Computed values

Crystal; Space group; Case; Theory; Remark; Result; experiment
ordered Sn₀.₂₅Ge₀.₇₅; P-4m2; isolated V impurity; GGA-PBEsol; -; "ΔH_sol(V) 1.95 eV; solution energy of V referenced to its chemical potential at saturation 2.75 eV; V-induced volume change per dopant atom -1.8 Å^3"; -
Ca₂BiO₂(AsO₄); Cmc2₁; -; HSE; -; smallest vertical energy difference, up to 5 eV, between the electron band and the next band near the conduction band edge in HSE06 0.86 eV; -
hexagonal elpasolite Cs2NaAlF6; R-3m; (11-20) surface; r²SCAN; -; specific surface energy 0.39 J/m^2; -
Sr₃AlAs₃; Cmce; -; GGA-PBEsol; -; "weighted surface energy γ̄ (Wulff shape) 0.52 J/m^2; dominant facet family's share of the equilibrium crystal shape (ECS) area 36 %; flatness of the crystal's equilibrium form 1.062; elongation of the Wulff shape 1.3; sphericity of the equilibrium crystal shape 0.85; formation energy of a 5 nm nanoparticle -0.935 eV atom⁻¹"; -
Sc5Pd3; P63/mcm; (0001) surface; r²SCAN; -; specific surface energy 1.21 J/m^2; -
HgCdPCl; Pmma; -; r2SCAN+rVV10; -; net magnetic moment μ 0.00 μ_B/atom; -
Sc₆MoO₁₂; R-3; (0001) facet; the study of adsorption in HSE06+D4 (starting from r2SCAN's structures); -; "adsorption energy E_ads of CO calculated using HSE06 with the D4 dispersion correction -0.38 eV; adsorption energy E_ads of H₂O calculated using HSE06 with the D4 dispersion correction -0.87 eV; ΔE_ad(CO) − ΔE_ad(H₂O) from D4-corrected HSE06 0.49 eV"; -
KCdAsO₄; Pnma; (011) facet; r²SCAN; -; specific surface energy 0.62 J/m^2; -
Sn₂₄Ge₇O₃₆(CO₄); P1; -; r2SCANh; -; ΔH_f -1.41 eV atom⁻¹; -
CuNi₂O₄; Fd-3m; (100) facet, slab: large; RPBE; -; ΔE_ads(NH₃) at the RPBE level -0.62 eV; -
Hf₃Ge₂; P4/mbm; isolated Si impurity; r²SCAN; -; "ΔH_sol(Si on Ge site) -1.32 eV; heat of solution of silicon on the germanium sublattice at the solubility limit 0.02 eV; change in supercell volume on replacing one germanium atom with silicon -2.0 Å^3; Si–vacancy binding energy for Si on the Ge site -0.18 eV"; -
kagome CoSn; -; -; GGA-PBEsol; -; volume 16.4 Å3/atom; -
PbMg₇Cd₈Te₈Se₈; P1; -; HSEsol; -; ΔH_f -0.86 eV atom⁻¹; -
bcc tantalum; -; (211) facet; r²SCAN; -; workfunction 3.94 eV; work function = 4.45 eV ((211) face)
MgRu₅Ga₆; Immm; -; r²SCAN; -; bulk elastic modulus 189 GPa; -
Nb₂MoB₂; P4/mbm; -; r²SCAN; -; net magnetic moment μ 0.00 μ_B/atom; -
Na₇Ti₁₆O₃₂; Pm; -; r²SCAN; -; "rigidity modulus 84 GPa; Young's modulus E 215 GPa"; -
BaLa₇Y₂₄O₄₈; P-1; -; HSE; the magnetic order is undecided; "largest atom-resolved magnetic moment 0.41 μB; J_s 0.01 T"; -
Zr₃SnN; Cmcm; (011) facet; r²SCAN; -; specific surface energy 1.76 J/m^2; -
ordered In₀.₈₇₅Al₀.₁₂₅Sb; F-43m; (110) facet; RPBE; on the In3AlSb4 side of (110), nearest to Al, at a higher saddle than the lowest, with the bond at 1.35 Å; CO₂ dissociation TS energy (RPBE) 1.98 eV; -
Y₃SiS₂; Immm; (103) facet; r2SCAN+rVV10; -; workfunction 3.05 eV; -
Cu2GeTe2S; Imm2; (101) surface; r2SCAN+rVV10; -; specific surface energy 0.43 J/m^2; -
ordered Ba₀.₅Sr₀.₅Zr₀.₀₆₂₅Ti₀.₉₃₇₅O₃; Imm2; (110) facet; r²SCAN; -; specific surface energy 1.14 J/m^2; -
ZrMn2; P63/mmc; -; r²SCAN; -; "calculated density 6.70 g/cc; E_compound − E_competing phases -65 meV per atom; atomisation energy per atom 4.22 eV atom⁻¹; electronic DOS g(E_F) 0.49 per eV per atom"; -
ScPdGe; P-62m; -; r2SCAN+rVV10; -; "calculated density 7.33 g/cc; E_compound − E_competing phases -61 meV per atom; atomisation energy per atom 5.23 eV atom⁻¹; electronic DOS g(E_F) 0.58 per eV per atom"; -
ordered Ag₂Te₀.₅Se₂.₅; P-1; -; r2SCAN+rVV10; -; volume 24.1 Å3/atom; -
NiRhAs; P4/nmm; (111) facet; the study of adsorption in HSE06 (starting from r2SCAN's structures); -; "H adsorption energy (HSE06) -0.83 eV; HSE06 adsorption energy of CO -1.878 eV; atomic hydrogen adsorption energy minus CO adsorption energy with the HSE06 hybrid functional 1.05 eV"; -
CaAs; P-62m; -; r2SCAN+rVV10; -; "calculated density 3.67 g/cc; E_compound − E_competing phases -35 meV per atom; atomisation energy per atom 3.93 eV atom⁻¹"; -
WTe8Se7O32; P1; -; HSE; -; calculated minimum vertical gap between the valence and conduction bands 3.70 eV; -
CoNiAl₂; P4/mmm; (111) facet; r²SCAN; -; specific surface energy 2.37 J/m^2; -
WC-type NbN; P-6m2; dilute As solute; r²SCAN; -; "ΔH_sol(As on N site) 2.78 eV; heat of solution of arsenic on the nitrogen sublattice at the solubility limit 3.87 eV; change in supercell volume on replacing one nitrogen atom with arsenic 13.8 Å^3"; -
Ta₅B₆; Cmmm; -; r²SCAN; -; "calculated density 13.76 g/cc; E_compound − E_competing phases -1 meV per atom; atomisation energy per atom 7.84 eV atom⁻¹; electronic DOS g(E_F) 0.23 per eV per atom"; -